Calculated properties

Q: What does PBE0@PBE give for HfSSe (R3m, #160)?
A: The computed energy gap is 1.45 eV.

Q: What does rev-vdW-DF2 give for sodium metaphosphate (NaPO₃) (R3m, #160)?
A: The lowest Γ-point phonon frequency excluding acoustic modes (imaginary reported as negative) is -95.49 cm-1.

Task: estimate the r2SCAN result for MoSi₂C₃ (P3m1, #156) (remark: doubtful: it includes the strain energy of another functional's geometry).
Answer: E_form 0.04 eV/atom

Q: What does r2SCAN give for Ca₂HfZrO₆ (P4/mmm, #123)?
A: The CBM effective mass is 0.53 mₑ.

Q: What does r2SCAN give for CrN (I4/mmm) (+0.75% shear strain between [110] and [001])?
A: The maximum local spin moment is 2.655 Bohr magnetons, the energy difference ΔE with respect to the unstrained lattice is 0.292 meV atom⁻¹ and the shear stress σ_s is 0.994 GPa.
When unstrained CrN (orthorhombic antiferromagnetic, Pnma) is measured, the ordered moment is 2.36 μB (for Cr, neutron diffraction).

Q: What does PET-OMat-S (machine-learned potential) give for NaTl-type LiGa?
A: The atomic volume is 15.1 Å^3/atom.
Experimentally, LiGa (Fd-3m) has a volume of 14.54 Å³/atom (diffraction).

Task: estimate the PBE result for cubic Ag2O (Pn-3m).
Answer: ρ 6.915 g cm⁻³, average distance from each atom to its closest neighbor 2.083 angstrom, lattice parameter a 4.810 angstrom and Ag-site bond length averaged over the 2 nearest neighbours 2.083 angstrom
When it is measured, the density is 7.22 g/cm³ (cubic, 298 K) and a = 4.72 Å (cuprite).

Q: What does MACE-MPA-0 (machine-learned potential) give for Ba₂TiSnO₆ (Fm3̄m, #225)?
A: The atomic volume is 13.8 Å^3/atom.

Task: estimate the PBE0@PBE result for B₃PAs₂ (Imm2, #44).
Answer: computed energy gap 2.48 eV

Task: estimate the MACE-MPA-0 (machine-learned potential) result for TlInS2-III (P63/mmc) (-1% biaxial strain in the (11-20) plane).
Answer: lowest Γ-point phonon frequency excluding acoustic modes (imaginary reported as negative) 30.69 cm-1

Task: estimate the PBEsol result for Ge₂HfTiO₆ (I4mm, #107).
Answer: E_form -2.33 eV/atom

Task: estimate the LAK result for Hf2TiVO8 (P2/m).
Answer: maximum local spin moment 1.027 Bohr magnetons

Task: estimate the r2SCAN result for ordered Sn₀.₃Si₀.₇ (I4̄m2, #119) (+1.5% [001] uniaxial strain, lateral dimensions fixed).
Answer: DOS within ~0.2 eV of E_F 0.107 states/eV per atom, energy difference ΔE with respect to the unstrained lattice 2.047 meV atom⁻¹ and σ (uniaxial, tension positive) 1.860 GPa

Task: estimate the RPBE result for CoPtSn₄ (P4/mmm, #123).
Answer: B_0 93 GPa

Q: What does PBEsol give for Ag₅FBr₄ (I4/mmm, #139) (pressure: 3 GPa)?
A: The atomic volume is 21.4 Å^3/atom.

Q: What does HSE06 give for In2GaAlP4 (P-4m2)?
A: The computed minimum vertical band gap is 1.889 eV.